We ran HSEsol on La₂NiCu₃ (Pmm2) and found that its average volume per atom is 19.8 Å³/atom. When Ca₄AsSeSCl (I4̄m2) is calculated with DFT (LDA), the average volume per atom is 23.7 Å³/atom. When unstrained CuInO2 (R-3m) is measured, the volume is 13.60 Å³/atom (diffraction). When delafossite copper indium oxide (R3̄m) (+1% axial strain in the [0001] direction) is calculated with DFT-PBEsol, the average volume per atom is 13.6 Å³/atom. We ran DFT-HSE06 on ordered Cd₀.₆Zn₀.₄Te (I4̄m2) and found that its average volume per atom is 32.7 Å³/atom. When half-Heusler MgPtSb is calculated with HSE12, the average volume per atom is 20.5 Å³/atom. When ordered Zn₀.₅Hg₀.₅S (Pmn2₁) (+1.5% equibiaxial strain in (001)) is calculated with DFT-HSE06, the average volume per atom is 24.1 Å³/atom. Experiment gives ZnGeAs2 (I-42d) a volume of 22.40 Å³/atom (diffraction). We ran DFT-HSE06 on ZnGeAs2 (Pna21) and found that its average volume per atom is 22.8 Å³/atom. When BaSr₅S₂Se₄ (C2/m) is calculated with DFT-PBEsol, the average volume per atom is 29.5 Å³/atom. When Ti2Pt2Cu2InAl (P-4m2) is calculated with DFT-PBEsol, the average volume per atom is 14.8 Å³/atom. When Mg₂CdZnO₄ (I4̄2m) is calculated with rev-vdW-DF2, the average volume per atom is 13.1 Å³/atom. Experiment gives Cu (Fm-3m) a volume of 11.60 Å³/atom (diffraction). We ran DFT-HSE06 on 4H-copper (P6₃/mmc) and found that its average volume per atom is 12.0 Å³/atom. When LuNi₂Si₂ (I4/mmm) (-1% axial strain in the [100] direction) is calculated with SOGGA, the average volume per atom is 13.9 Å³/atom.